Calculated properties

r2SCAN run on L12 FeNi3 (space group Pm-3m) finished: volume = 10.8 Å³/atom; vs lab value: volume = 11.14 Å³/atom (diffraction)
r2SCAN run on ε-Fe2N (space group P-31m) finished: enthalpy of formation = 0.00 eV/atom; vs lab value: Fe2N (phase not stated): formation enthalpy = -3.766 kJ/mol, or -0.01301 eV/atom (298 K)